Computed values

At the GGA-PBEsol level, In substituting for Ge (next to 3 C and 1 Si) in Ge2Si9C [P3m1] (1 in 6) shows a unit-cell edge length a of 3.745 Å, a unit cell dimension c of 18.78 Å, an average nearest-neighbor distance at the 4-coordinate dopant site of 2.495 Å and an atomic volume change ΔΩ/Ω$_{0}$ of 0.645 %. At the PBE+D3(BJ) level, ClGaTe [Pnnm] shows a unit-cell edge length a of 5.828 Å, a lattice parameter b of 14.30 Å, a unit cell dimension c of 4.100 Å, a calculated density of 4.525 g cm⁻³, a nearest-neighbor distance averaged over all atoms of 2.355 Å and an average interlayer spacing of 7.150 Å. Measurements on it find a = 5.852, b = 14.466, c = 4.082 Å (diffraction, on the paper's own axes). Measurements on ClGaTe (phase not stated) find a density of 4.17 g/cm³. According to revPBE, LiFeAs [P4/nmm] has a density of states N(E) averaged over approximately E$_{F}$ ± 0.2 eV of 0.580 states/eV per atom, a spin polarisation of the electronic states near the Fermi level of -52.01 % and a maximum site-projected spin moment of 0.429 Bohr magnetons. According to HSE06@PBE, the (11$\bar{2}$0) facet of ordered AlP$_{0.5}$As$_{0.5}$ [R3m] (7.9 Å film) has a calculated band gap E$_{g}$ of 1.96 eV. According to PBE+D3(BJ), Bi$_{4}$Cl$_{4}$S$_{3}$Se [Pm] has an average volume per atom of 25.9 Å³/atom. At the PET-OMat-S (machine-learned potential) level, CoNiSi$_{2}$ [Pmn2$_{1}$] shows an E$_{f}$ of -0.51 eV atom⁻¹. At the DFT-LDA level, Ba2ZrTiO6 [P4/mmm] shows an E$_{f}$ of -3.59 eV atom⁻¹. At the GGA-PBE level, the (111) facet of body-centered cubic K (10.6 Å film) shows a density of states N(E) averaged over approximately E$_{F}$ ± 0.2 eV of 0.985 states/eV per atom. At the GGA-PBEsol level, Cs$_{3}$KO$_{4}$Tl$_{4}$ [P1] shows an ε$_{s}$ of 11.1. According to GGA-PBEsol, a two-dimensional crystal of PtS$_{2}$SeTeTi has a mixing energy relative to isostructural TiPtSe$_{3}$Te and TiPtS$_{3}$Te sheets of -18.98 meV per atom. According to MACE-MPA-0 (machine-learned potential), a sheet of SnSeS (remark: doubtful: the cell and its end members may not have kept one structure) has a mixing energy relative to isostructural SnSe$_{2}$ and SnS$_{2}$ sheets of 0.233 meV per atom. At the GGA-PBE level, the (11$\bar{2}$0) facet of Al$_{3}$As$_{2}$Ga$_{2}$P$_{3}$ [R3m] (4.0 Å film) shows a nearest-neighbor distance averaged over all atoms of 2.342 Å, a slab thickness d between the centres of the outermost atoms of 2.636 Å and a shortest interatomic distance d$_{min}$ of 2.298 Å. At the GGA-PBE level, the (110) surface of LaAg2 [Imma] (10.0 Å film) shows a work function of 3.28 eV. According to GGA-PBEsol, VW [Cmmm] has a unit-cell edge length a of 3.069 Å, a lattice parameter b of 4.398 Å, a unit cell dimension c of 4.264 Å, a calculated density of 13.55 g cm⁻³, a nearest-neighbor distance averaged over all atoms of 2.627 Å and a shortest interatomic distance d$_{min}$ of 2.627 Å. According to PET-OMAD-S (machine-learned potential), C$_{3}$Hf$_{2}$Ta [C2/m] has a polycrystalline shear modulus in the Voigt-Reuss-Hill approximation of 173.6 GPa and an aggregate Young's modulus Y (VRH) of 425.2 GPa. According to GGA-PBE, the (110) facet of zinc-blende ClCu (5.6 Å film) has an electron affinity of 3.80 eV. According to PET-OMat-S (machine-learned potential), the (010) facet of CHf$_{2}$N [C2/m] (6.5 Å film) has a surface energy σ of 2.87 J m⁻². According to PW91, neutral Vac$_{Se}$ (next to 1 Ga) in a sheet of GaIn$_{2}$Se$_{4}$ (28-atom cell, from the pure elements) (remark: doubtful: it includes the strain energy of another functional's geometry) has an E$_{f}$ of 0.34 eV. According to GGA-PBEsol, a film with its surfaces parallel to the (110) planes of MnO (about 9 Å thick, with Cd for the outermost Mn) has a work function of 4.48 eV. At the GGA-PBE level, the (10$\bar{1}$0) facet of NiAs-type MoN [P6$_{3}$/mmc] (5.0 Å film) shows a density of states N(E) averaged over approximately E$_{F}$ ± 0.2 eV of 0.565 states/eV per atom. According to DFT-LDA, the (100) facet of orthorhombic CoMnSi (8.6 Å film) has a work function of 3.96 eV. According to PBE+D3(BJ), a sheet of SnCuO2 [P4mm] (3 layers) has an energy of cleavage of 0.44 J m⁻². At the GGA-PBE level, neutral Vac$_{Ti}$ in BaO$_{3}$Ti [Cmm2] (under +2.4% of biaxial strain in the (110) plane, 30-atom cell) shows a total magnetization of the cell of 4 Bohr magnetons and a maximum site-projected spin moment of 0.459 Bohr magnetons. According to LAK, AgAuF4 [I4/mcm] (remark: doubtful: it includes the strain energy of another functional's geometry) has an E$_{f}$ of -1.49 eV atom⁻¹. According to vdW-DF-cx, CCdSc$_{3}$ [Pm$\bar{3}$m] has an average volume per atom of 18.4 Å³/atom. At the r²SCAN+rVV10 level, Ag$_{Ni}$ (next to 4 Ni and 6 Si) in CoNi$_{3}$Si$_{4}$ [Pmn2$_{1}$] (16.7% Ag) shows a density of states N(E) averaged over approximately E$_{F}$ ± 0.4 eV of 0.259 states/eV per atom. At the r²SCAN+rVV10 level, CuGe$_{2}$PdSi$_{2}$ [R3m] (remark: doubtful: the cell and its end members may not have kept one structure) shows a mixing energy relative to PdCuSi$_{4}$ and PdCuGe$_{4}$ in the R$\bar{3}$m structure of 26.04 meV per atom. According to GGA-PBE, a neutral Ga vacancy (site 3 of 3) in a sheet of AlGa5Se6 (36-atom cell, from the pure elements) has an E$_{f}$ of 2.47 eV. According to rSCAN, the (110) face of Cs2F6NaSc [No. 225] (d_slab = 12.1 Å) has an electron affinity of 1.26 eV. According to PBE+D3(BJ), neutral Vac$_{Te}$ (site 2 of 5) in ordered Mg$_{0.4}$Cd$_{0.6}$Te [Cm] (30-atom cell, from the pure elements) (remark: doubtful: it includes the strain energy of another functional's geometry) has an E$_{f}$ of 3.20 eV. According to PET-MAD-S 1.6 (machine-learned potential), the (001) facet of CMoW [P2$_{1}$2$_{1}$2] (6.0 Å film) has a surface energy σ of 3.40 J m⁻². At the rSCAN level, HfMo$_{2}$N$_{6}$Ti$_{2}$Zr [Pm] (remark: doubtful: it includes the strain energy of another functional's geometry) shows an E$_{f}$ of -1.46 eV atom⁻¹.